Computed values

* tetragonal strontium nickel molybdate: HSE06 calculated least direct gap 3.38 eV
* Zn3TeS2 in Imm2: r²SCAN bulk modulus 66 GPa
* ZnGaON in Pmc21: r²SCAN density 5.86 g/cm³, energy above competing phases 76 meV/atom, cohesive energy 4.06 eV/atom
* Hf4AlP in P4/mcc, (110) face: r²SCAN surface energy 2.4 J/m2
* Sr2GaSbO6 in I4/m: r2SCAN+rVV10 calculated band gap 2.3 eV [experiment: band gap 3.52 eV (powder, 295 K, diffuse reflectance)]
* brookite TiO2 in Pbca: r2SCANh electronic permittivity 5.88, lowest optical vibration at Γ 127 cm⁻¹, highest vibration at Γ, with the longitudinal shift 892 cm⁻¹ [experiment: TiO2 (rutile, P42/mnm): electronic permittivity 7.33 (low temperature)]
* columbite cadmium metaniobate: r²SCAN volume 12 Å³/atom
* alpha-lithium metagallate: HSE06 formation energy -2.1 eV/atom
* CuSn2Sb3 in Cc: r²SCAN magnetic moment 0.0 μB/atom
* Bi12AlO20 in I23, (210) surface: r2SCAN+rVV10 work function 5.4 eV
* CuMg2GaS4 in I-42m: r2SCAN+rVV10 magnetic moment 0.0 μB/atom
* L10 FeNi in P4/mmm: phonons alone in PBEsol, with the spins held in order, at 300 K phonon-limited mean free path of electrons at 300 K 47.9 nm, phonon-limited resistivity at 300 K 2.68 μΩ cm [experiment: FeNi (Fm-3m): resistivity 45 μΩ cm (nominal composition, typical value)]